First-principles data

At the MACE-MPA-0 (machine-learned potential) level, RuCo3Si8 (space group Cmmm) (-2.25% biaxial strain in the (001) plane) shows a volume per atom of 13 A^3/atom. According to LDA, platinum digermanide (space group No. 191) (remark: doubtful: it includes the strain energy of another functional's geometry) has an energy difference ΔE with respect to the Pnnm phase of 637.4 meV/atom. At the PBE level, C1 Hf2 N1 (space group No. 10) shows a volume per atom of 12 A^3/atom. According to RPBE, H1 Na1 Se1 (space group No. 57) has an average electron effective mass of 0.30 mₑ. According to PBE, ZrFe6Si6 (space group Cmmm) (remark: doubtful) has a volume per atom of 12 A^3/atom. According to PBE, Ge2 Ni1 Pt1 (space group No. 11) (-0.5% biaxial strain in the (001) plane) has an average DOS within approximately ±0.2 eV of the Fermi level of 0.385 states/eV per atom, an energy relative to the unstrained structure of 0.572 meV/atom and an average in-plane normal stress (+ tensile, − compressive) of -1.057 GPa. According to MACE-MPA-0 (machine-learned potential), Co3 Cu2 Ru1 (space group No. 156) has a volume per atom of 12 A^3/atom. According to PBEsol, Pb3 S5 Se1 Sn3 (space group No. 8) (-4.5% biaxial strain in the (001) plane) has a lattice parameter a of 13.17 angstrom, a cell length b of 3.957 angstrom, a unit-cell parameter c of 11.86 angstrom, a mass density of 6.954 g/cm3 and an ε_zz (z normal to the (001) plane) of 5.418 %. According to PBE, PbSrHfTiO6 (space group F-43m) has an average electron effective mass of 0.75 mₑ. At the MACE-MPA-0 (machine-learned potential) level, Cd2 Mg1 (space group No. 12) (+2% biaxial strain in the (001) plane) shows an energy relative to the unstrained structure of 2.774 meV/atom and an average in-plane normal stress (+ tensile, − compressive) of 0.976 GPa. According to r2SCAN+rVV10, NaVO2 (space group C2/m) (+1.6% biaxial strain in the (100) plane) has a total magnetic moment per atom of 0.0 μ_B/atom. At the PBEsol level, ScGa2AlSe6 (space group R3) shows a computed band gap E_g of 0.7 eV. At the B3PW91 level, Ge1 Si1 (space group No. 53) shows a computed minimum direct band gap of 1.631 eV. According to SCAN, Cd1 Ni1 Te2 (space group No. 8) (remark: doubtful: it includes the strain energy of another functional's geometry) has a heat of formation of -0.1 eV per atom. According to PBE, L12 Pd₃Fe (space group No. 221) has a volume per atom of 15 A^3/atom. At the PBEsol level, Ga4 Mo1 (space group No. 71) (at 2 GPa) shows a volume per atom of 17 A^3/atom. At the PBE level, Nb3 S8 Ta1 (space group No. 10) shows an average DOS within approximately ±0.4 eV of the Fermi level of 0.568 states/eV per atom. At the r²SCAN level, Hf3Co3Ge2Si (space group P-62m) (remark: doubtful: it includes the strain energy of another functional's geometry) shows a heat of formation of -0.7 eV per atom. At the PBEsol level, Mo2 Nb1 Ta1 (space group No. 225) (-1% biaxial strain in the (001) plane) shows a mass density of 12.03 g/cm3, a mean NN distance of 2.754 angstrom, a minimum first-shell coordination distance d_min of Ta of 2.754 angstrom, a longest Ta–neighbour distance in the first coordination sphere of 2.754 angstrom and an ε_zz (z normal to the (001) plane) of 0.794 %. According to LDA, Al3 Ga1 N4 (space group No. 6) (-2% biaxial strain in the (010) plane) has an average electron effective mass of 0.30 mₑ. At the r2SCAN+rVV10 level, Al5 As6 Ga2 In1 Sb2 (space group No. 6) (remark: doubtful) shows an average electron effective mass of 0.11 mₑ. According to PBE, Mn2 Si5 V4 (space group No. 72) has a total magnetic moment per atom of 0.0 μ_B/atom. According to GLLB-SC, Cd2 Mg1 Te4 Zn1 (space group No. 82) has a hole effective mass (harmonic mean over directions) of 0.278 mₑ. At the PET-OMAD-S (machine-learned potential) level, Al1 Ga2 N3 (space group No. 186) shows a total energy minus that of the P3m1 configuration in which 17% of pairs are unlike of 0.292 meV/atom. According to PBE, As2 Nb1 O10 Ta1 (space group No. 6) has a mean bond length between the As site and its 5 nearest neighbours of 1.854 angstrom. At the SCAN level, Fe2 Ni1 Pt1 (space group No. 47) (on the lattice of Fe2PtPd) shows a total magnetic moment per atom of 1.8 μ_B/atom. According to MACE-MPA-0 (machine-learned potential), Br1 Cl2 Tl3 (space group No. 187) has a shear modulus (VRH average) of 4.90 GPa, a Hill Young's modulus E_H of 13.52 GPa, a C11 of 22.05 GPa, a C12 of 16.79 GPa, a C13 of 15.01 GPa and a C33 of 34.24 GPa. According to r²SCAN, P4 Se1 Ti2 (space group No. 187) has an average DOS within approximately ±0.2 eV of the Fermi level of 0.543 states/eV per atom. At the PBE level, sulfur (space group No. 152) shows a bulk elastic modulus of 6 GPa. When S (Fddd) is measured, the bulk modulus is 7.8 GPa (298 K). At the MACE-MPA-0 (machine-learned potential) level, Cr1 Na1 Se2 (space group No. 166) shows a volume per atom of 21 A^3/atom. Experimentally, it has a volume of 20.50 Å³/atom (300 K, diffraction). At the r²SCAN level, zinc selenide (space group No. 225) (remark: without LO-TO splitting) shows a highest-frequency Γ mode without LO–TO splitting of 45 cm-1. As measured, ZnSe (zinc blende, F-43m) has a highest zone-centre phonon of 205 cm⁻¹ (powder, 300 K, Raman scattering). According to PET-MAD-S 1.6 (machine-learned potential), θ-Al2Cu (space group I4/mcm) (at 3 GPa) has a volume per atom of 14 A^3/atom. In experiments on Al2Cu (I4/mcm) at ambient pressure, the volume is 14.96 Å³/atom (diffraction).